Computed values

| compound | space group | system | functional | result | expt. |
|---|---|---|---|---|---|
| Al1 C1 V2 | R-3m | - | DFT (PBEsol) | ρ0λ within the basal plane 10.85 10⁻¹⁶ Ω m²; ρ0 × λ (∥ c) 10.89 10⁻¹⁶ Ω m²; VRH Poisson's ratio 0.313; speed of sound (longitudinal, polycrystalline) 7.473 km/s; polycrystalline shear wave velocity 3.900 km/s; θD from elastic constants 568.7 K | Al1 C1 V2 (211 MAX phase, P63/mmc): Poisson's ratio = 0.2, transverse speed of sound = 4913 m/s; Al1 C1 V2 (P63/mmc): longitudinal speed of sound = 7.989 km/s (polycrystal, ultrasonic speeds of sound), Debye temperature = 658 K (polycrystal, calorimetric, low-temperature heat capacity) |
| Cu1 Ni2 Ta1 | P4/mmm | - | DFT (PBEsol) | ρ0λ within the basal plane 8.031 10⁻¹⁶ Ω m²; ρ0 × λ (∥ c) 10.50 10⁻¹⁶ Ω m² | - |
| Cu1 La1 Y1 Zn1 | P4mm | - | DFT (r2SCAN) | ρ0λ within the basal plane 11.88 10⁻¹⁶ Ω m²; ρ0 × λ (∥ c) 17.89 10⁻¹⁶ Ω m² | - |
| Ni1 Rh2 | I4/mmm | - | DFT (r2SCAN) | ρ0λ within the basal plane 3.740 10⁻¹⁶ Ω m²; ρ0 × λ (∥ c) 3.907 10⁻¹⁶ Ω m² | - |
| ordered LaTe0.5S0.5 | R3m | on the lattice of Y2TeS | DFT (PBEsol) | ρ0λ within the basal plane 46.22 10⁻¹⁶ Ω m²; ρ0 × λ (∥ c) 93.00 10⁻¹⁶ Ω m² | - |
| YRuIrSi2 | I-4m2 | - | DFT (PBEsol) | ρ0λ within the basal plane 18.72 10⁻¹⁶ Ω m²; ρ0 × λ (∥ c) 9.476 10⁻¹⁶ Ω m²; VRH Poisson's ratio 0.259; speed of sound (longitudinal, polycrystalline) 5.933 km/s; polycrystalline shear wave velocity 3.386 km/s; θD from elastic constants 442.9 K | - |
| Cu1 La1 Ni1 Zn1 | R3m | - | DFT (r2SCAN) | ρ0λ within the basal plane 9.634 10⁻¹⁶ Ω m²; ρ0 × λ (∥ c) 18.42 10⁻¹⁶ Ω m² | - |
| ordered BaZn0.5Cd0.5 | P4/mmm | on the lattice of Ba2ZnIn | DFT (r2SCAN) | ρ0λ within the basal plane 15.97 10⁻¹⁶ Ω m²; ρ0 × λ (∥ c) 15.27 10⁻¹⁶ Ω m² | - |
| PtCdAg2 | P-6m2 | - | SOGGA | ρ0λ within the basal plane 8.258 10⁻¹⁶ Ω m²; ρ0 × λ (∥ c) 16.68 10⁻¹⁶ Ω m² | - |
| Ti1 Zn1 Zr4 | P4/mmm | - | DFT (PBEsol) | ρ0λ within the basal plane 9.498 10⁻¹⁶ Ω m²; ρ0 × λ (∥ c) 22.87 10⁻¹⁶ Ω m²; VRH Poisson's ratio 0.358; speed of sound (longitudinal, polycrystalline) 4.674 km/s; polycrystalline shear wave velocity 2.198 km/s; θD from elastic constants 271.8 K | - |
| Cu1 W1 | P6_3/mmc | on the lattice of NbCu | DFT (PBEsol) | ρ0λ within the basal plane 8.854 10⁻¹⁶ Ω m²; ρ0 × λ (∥ c) 5.722 10⁻¹⁶ Ω m² | - |
| TaAuPtNi | I-4m2 | - | DFT (r2SCAN) | ρ0λ within the basal plane 12.22 10⁻¹⁶ Ω m²; ρ0 × λ (∥ c) 29.91 10⁻¹⁶ Ω m² | - |